r2SCAN+D3(BJ) gives Mo2O8Zr (C2/m, #12) (remark: without LO-TO splitting) a highest optical phonon frequency at Γ of 998 cm^-1.
DFT-PBEsol predicts that scheelite-type LuVO4 (I41/a) (+1.5% shear strain between [100] and [001]) (remark: without LO-TO splitting) has a highest optical phonon frequency at Γ of 827 cm^-1. In experiments on unstrained LuVO4 (I41/a), the highest zone-centre phonon is 830 cm⁻¹ (Raman).
PET-OMAD-S (machine-learned potential) gives Pb3SeTe4Zn2 (R3m, #160) (fixed Hg3Zn2SeTe4 cell) (remark: without LO-TO splitting) a highest optical phonon frequency at Γ of 179 cm^-1.
PET-OMat-S (machine-learned potential) gives La4O (Pm-3m) (-2.4% biaxial strain in the (110) plane) (remark: without LO-TO splitting) a highest optical phonon frequency at Γ of 289 cm^-1.